Simulation summary

According to HSE, Te18Cl2 (space group C2) has a calculated band gap of 0.89 eV.

According to r²SCAN, Rb2K4O3 (space group I4/mmm) has a calculated band gap of 2.08 eV.

According to r²SCAN, LiBeBN2 (space group Cmme) has a calculated band gap of 4.04 eV.

At the DD-r2SCANH with spin-orbit coupling level, NaAcO2 (space group I4_1/amd) shows a calculated band gap of 4.51 eV.

At the HSE level, Cu3InSnSe5 (space group Cm) shows a calculated band gap of 0.00 eV.

At the HSE level, YZnScO4 (space group R3m) shows a calculated band gap of 4.59 eV.

At the HSE level, bismuth orthoborate (space group Pna2_1) shows a calculated band gap of 4.09 eV.

At the HSE level, Cs2CdIBr3 (space group I4mm) shows a calculated band gap of 3.29 eV.

At the GGA-PBE level, Hf2Nb3C3Te4 (space group P3m1) shows a calculated band gap of 0.00 eV.

At the HSE level, La2CuFeO6 (space group R-3) shows a calculated band gap of 1.51 eV.

According to r2SCAN+U, Co3F8 (space group P2) has a calculated band gap of 0.79 eV.

At the DD-r2SCANH with spin-orbit coupling level, gallium orthoniobate (space group C2/m) shows a calculated band gap of 6.10 eV.

According to an optimally tuned hybrid, lithium silicofluoride (space group P312) has a calculated band gap of 14.94 eV.

At the r²SCAN level, KMgSn (space group P4/nmm) shows a calculated band gap of 0.00 eV.

According to DD-r2SCANH with spin-orbit coupling, LiMg4GaO6 (space group P3_112) has a calculated band gap of 7.97 eV.

Experiment gives Li2O2 (P63/mmc) an optical gap of 3.0 eV (powder, 295 K, UV/Vis diffuse reflectance). According to HSE, dilithium peroxide (space group Pnnm) has a calculated band gap of 5.26 eV.